Task: estimate the r2SCAN result for HgGaAlS3Se (#1).
Answer: wavenumber of the lowest-lying optical phonon at the Brillouin zone centre (negative if imaginary) 50.57 cm-1, mean clamped-ion dielectric constant 6.021 and directionally averaged long-wavelength refractive index 2.454

Task: estimate the LDA result for Sr2AlNbO6 (Fm-3m).
Answer: atomic volume 11.4 Å^3/atom

Q: What does PET-OMat-S (machine-learned potential) give for NiCo2Ga3 (P4/mmm)?
A: The K_0 is 164 GPa.

Q: What does PBEsol+D3(BJ) give for MgZnGeSe2S2 (#5)?
A: The formation energy per atom is -0.72 eV per atom.

Q: What does MACE-MPA-0 (machine-learned potential) give for YCdInO4 (#160) (remark: without LO-TO splitting)?
A: The highest Γ-point phonon frequency is 582 cm-1.

Q: What does MS-B86bl give for La2Co2Al (Immm)?
A: The density of electronic states g(E) within roughly 0.2 eV on either side of the Fermi level is 0.780 states/eV per atom.

Task: estimate the HSE06 result for VWP2 (#44) (remark: doubtful: it includes the strain energy of another functional's geometry).
Answer: formation energy per atom -0.73 eV per atom

Task: estimate the HSE06 result for In3BP4 (#25).
Answer: formation energy per atom -0.15 eV per atom

Q: What does r2SCAN give for GaBNSb (#156) (+3.6% biaxial strain in the (0001) plane, other dimensions held)?
A: The ⟨d_NN⟩ is 1.890 Å, the smallest first-neighbour distance of boron is 1.557 Å and the maximum distance from B to its first-shell neighbors is 1.557 Å.

Q: What does GAM give for Hf2Ta2CN3 (#65) (on the lattice of Hf2Zr2CN3)?
A: The density of electronic states g(E) within roughly 0.2 eV on either side of the Fermi level is 0.303 states/eV per atom.

When BN (hexagonal, P63/mmc) is measured, the band gap is 6.4 eV (approximate).
Task: estimate the HSE06 result for boron nitride (BN) (#42).
Answer: calculated VBM–CBM gap 4.68 eV

When V2AlC (MAX phase) is measured, the resistivity is 25 μΩ cm (300 K, residual resistivity ratio 7.1). When V2AlC (P63/mmc) is measured, the resistivity is 25 μΩ cm (300 K).
Task: estimate the PBEsol result for vanadium aluminium carbide (V2AlC) (#160).
Answer: wavenumber of the lowest-lying optical phonon at the Brillouin zone centre (negative if imaginary) 186.5 cm-1, phonon-limited basal-plane resistivity at room temperature 11.97 μΩ cm, 300 K lattice-scattering resistivity along c 54.77 μΩ cm, λ 0.265 and mean free path l_e of conduction electrons at room temperature 8.132 nm